First-principles data

At the GW (G₀W₀@PBEsol) level, CaMg₂Bi₂ (No. 164) (-4.5% uniaxial strain along [11-20], other dimensions held) shows a calculated band gap of 1.11 eV.
At the EAM (force field) level, Pt₃Au₅ (No. 99) (remark: without LO-TO splitting) shows an ω_max(Γ) of 137 cm⁻¹.
At the PET-OMat-S (machine-learned potential) level, ordered Hf₀.₂₅Zr₀.₇₅O₂ (No. 71) (remark: without LO-TO splitting) shows an ω_max(Γ) of 753 cm⁻¹.
At the DFT-r2SCAN level, CdCuAl₄O₈ (No. 216) shows a net magnetization of 0.07 Bohr magnetons per atom.
At the DFT-PBE level, 4H-SiC (P63mc) (+1% biaxial strain in the (0001) plane) shows a lowest ω_opt(Γ) (< 0 if imaginary) of 190.8 cm⁻¹ and a mean electronic dielectric constant ε_∞ of 7.173. Experimentally, unstrained SiC (4-layer polytype, P63mc) has an electronic permittivity of 6.78 (along c, fit to measured refractive indices).
According to GFN1-xTB (tight binding), carbon (C) (No. 166) (+1% uniaxial strain along [11-20], other dimensions held) (remark: without LO-TO splitting) has an ω_max(Γ) of 1485 cm⁻¹. Measurements on unstrained C (diamond, Fd-3m) find a highest zone-centre phonon of 1332 cm⁻¹ (single crystal, Raman).
At the DFT-PBE level, Nb₂Si₃C₅ (No. 160) shows a density of electronic states g(E) within roughly 0.2 eV on either side of the Fermi level of 0.360 states/eV per atom.
At the DFT (LDA) level, TiNbGa₂ (No. 47) (-0.75% biaxial strain in the (001) plane) shows a density of electronic states g(E) within roughly 0.2 eV on either side of the Fermi level of 0.489 states/eV per atom, a mean Fermi velocity ⟨v_F⟩ of 4.794 10⁵ m/s, a strain energy of 1.774 meV atom⁻¹ and a direction-averaged in-plane stress σ_ip (positive for tension) of -2.300 GPa.